DFT results

Formula, Space group, System, Method, Remark, Calculated band gap [eV], measured
YTaO4, P21, -, HSE06@PBE, -, 5.0, "YTaO4 (phase not stated): optical gap 5.1 eV (undoped, absorption and luminescence spectra)"
monoclinic MoWSe4, #12, "nanosheet, 1L", r²SCAN+D3(BJ), -, 1.6, "Mo0.5W0.5Se2 (monolayer, P63/mmc): optical gap 1.57 eV (monolayer, 300 K, photoluminescence)"
zinc-blende ZnSe, -, -, DFT-PBE, -, 1.2, band gap 2.8 eV (0 K)
rhombohedral NiTe, #166, "nanosheet, 1L", DFT (LDA), -, 0.0, -
orthorhombic Si2CGe, #31, "(110) facet, 9.2 Å thin film", rSCAN, -, 0.0, -
2H-WS2, -, "nanosheet, 3L", DFT-r2SCAN, -, 1.4, "WS2 (P63/mmc): optical gap 2.01 eV (nanostructure, 1 layer, photoluminescence)"
monoclinic Bi2BaCl8, #12, -, TPSS, -, 2.9, -
KHg2, Imma, "(100) surface, 10.2 Å film", BLYP, -, 0.0, "bulk KHg2 (Imma): band gap 0 eV (a metal, no gap)"
trigonal Al3P2As, #156, "(11-20) facet, 3.9 Å thin film", PBE+D3(BJ), -, 2.1, -
Mg2SnSiN4, I-4, "(100) surface, 4.7 Å film", HSE06@PBE, -, 1.7, -
trigonal HfSSe, #156, "nanosheet, 5L", HSE06@PBE, -, 1.4, -
MgZn2Cd3O6, Cm, -, DFT-PBE, -, 0.4, -
tetragonal TiHfO4, #119, -, DFT-HSE06, -, 3.7, "TiHfO4 (orthorhombic, Pbcn): optical gap 3.42 eV (film, annealed, indirect allowed transition, XPS Hf:Ti 0.38:0.62, optical absorption)"
AgCl, P63mc, "(10-10) surface, 10.9 Å film", RPBE+D3, -, 1.6, bulk AgCl (Fm-3m): band gap 3.2 eV (indirect)
galena (PbS), #225, "(110) facet, 12.5 Å thin film", HSE06@PBE, -, 1.6, "bulk PbS (Fm-3m): band gap 0.41 eV (powder, diffuse reflectance)"
Co, Fd-3m, "(111) surface, 13.2 Å film", DFT-PBEsol, -, 0.0, "bulk Co (phase not stated): band gap 0 eV (a metal, no gap)"
CsCl-type CdSc, -, "(110) facet, 12.3 Å thin film", DFT-PBEsol, -, 0.0, -
monoclinic LiNaS2, #12, "(010) facet, 11.4 Å thin film", DFT-r2SCAN, -, 1.4, -
ZnTe, F-43m, "(110) surface, 4.2 Å film", DFT (LDA), -, 2.3, bulk ZnTe (F-43m): band gap 2.28 eV (298 K)
HfO2, P42/nmc, "(100) surface, 7.1 Å film", AM05, -, 3.7, bulk HfO2 (amorphous): band gap 5.7 eV (electron energy loss spectroscopy)
hexagonal BiRb3, #194, "(0001) facet, 11.6 Å thin film", DFT-PBE, doubtful: the gap is so narrow that the bands may be crossed or inverted, 0.1, -
trigonal GaScN2, #156, -, PBEsol0, -, 4.1, -
C11b MoSi2, -, "(001) facet, 7.9 Å thin film", WC, -, 0.0, -
CsCl-type RbI, Pm-3m, -, DFT-HSE06, -, 4.6, "RbI (Fm-3m): band gap 6.24 eV (from Wannier series limit, n=1 and 2 lines, optical exciton series)"
trigonal GaInPAs, #156, -, HSE06+D3(BJ), -, 0.7, -
trigonal ZrS2, #164, "nanosheet, 1L", DFT-r2SCAN, -, 1.4, "bulk ZrS2 (C6, P-3m1): band gap 1.68 eV (indirect)"
rhombohedral AgNaClBr, #160, -, DFT-HSE06, -, 3.6, -
rhombohedral PtKCsCl3Br3, #160, "(11-20) facet, 15.0 Å thin film", DFT-PBEsol, -, 1.5, -
monoclinic Bi2Sb4Se6Te3, #12, -, r²SCAN+D3(BJ), -, 0.5, -
orthorhombic PdPtSi2, #31, "(100) facet, 7.1 Å thin film", DFT (LDA), -, 0.0, -
tetragonal AgLiCs2Cl4, #99, -, GW (G0W0@PBE), -, 4.7, -
tetragonal Pb3SnO4, #107, -, r²SCAN+rVV10, -, 1.0, -